Computed values

With GGA-PBEsol, we obtain for the B2 YCu(110) surface (7.3 Å thick layer) a work function of 3.2 eV.

With optB88-vdW, we obtain for the (110) surface of TiZrN2 (P4/mmm) (6.6 Å film) a work function of 2.7 eV.

Calculations on the (110) surface of TiNbSi4 (F222) (8.3 Å film) with GGA-PBEsol yield a work function of 4.2 eV.

With LDA, we obtain for the (110) surface of Ni3Zn2Ga (P4/mmm) (7.9 Å film) a work function of 4.9 eV.

With r²SCAN, we obtain for the PdAu(11-20) surface (R-3m) (5.6 Å thick layer) a work function of 5.2 eV.

Calculations on the hexagonal Na₃Sb(10-10) surface (P6₃/mmc) (9.3 Å thick layer) with GGA-PBE yield a work function of 3.1 eV.

Calculations on the (10-10) surface of WMoGe2 (P-3m1) (10.9 Å film) with GGA-PBEsol yield a work function of 4.5 eV.

Calculations on a (100)-oriented film of HfSi (~14 Å thick) with GGA-PBE yield a work function of 2.8 eV.

With GGA-PBEsol, we obtain for the Pd(111) surface (17.9 Å thick layer) a work function of 5.4 eV. Experiment gives it a work function of 5.68 eV (single crystal, (111) face, photoelectron threshold yield in ultrahigh vacuum).

With LDA, we obtain for the HfTiN(100) surface (Pmn2₁) (6.2 Å thick layer) a work function of 2.9 eV.

With r²SCAN, we obtain for the ScMnNi₂P₂(010) surface (Pmc2₁) (6.9 Å thick layer) a work function of 3.0 eV.

Calculations on a (001) film of Ni2GeSi (about 12 Å thick (on the ordered crystal's own axes), with Ti for the outermost Ge) with GGA-PBE yield a work function of 3.8 eV.

With RPBE, we obtain for Fe substituting for Cu in a sheet of CuC2N2S2 (1 in 5) (remark: not the ground state) a work function of 5.4 eV.

Calculations on the PdAg₃(11-20) surface (P-6m2) (8.4 Å thick layer) with GGA-PBEsol yield a work function of 4.4 eV.

Calculations on the TaWMo(100) surface (Fmm2) (6.4 Å thick layer) with GGA-PBEsol yield a work function of 4.1 eV.

With GGA-PBE, we obtain for the (110) surface of Ba2CaOsO6 (Fm-3m) (11.9 Å film) a work function of 3.5 eV.

Calculations on a (100)-oriented film of Cu₃Si (ca. 7 Å thick, outermost copper exchanged for silver) with LDA yield a work function of 4.8 eV.

With r²SCAN, we obtain for the AuCuSn₂(010) surface (Imm2) (10.7 Å thick layer) a work function of 4.6 eV.

Calculations on a 2D sheet of ordered MoSe₀.₅Te₁.₅ (Pm) (thickness of 2 layers) with r2SCAN+rVV10 (remark: doubtful) yield a work function of 5.0 eV.

With WC, we obtain for the ordered Ta₀.₅Nb₀.₅C(110) surface (P4/mmm) (11.1 Å thick layer) a work function of 3.7 eV.

Calculations on the (11-20) surface of BaSi2 (P6/mmm) (16.4 Å film) with GGA-PBEsol yield a work function of 3.1 eV.

With optB86b-vdW, we obtain for the La₃Y(0001) surface (P6₃/mmc) (9.0 Å thick layer) a work function of 3.4 eV.

Calculations on a sheet of 1T-CrTe2 (P-3m1) (4 layers) with rev-vdW-DF2 yield a work function of 5.3 eV.

Calculations on the TiMoN₂(10-10) surface (P-3m1) (12.2 Å thick layer) with LDA yield a work function of 4.5 eV.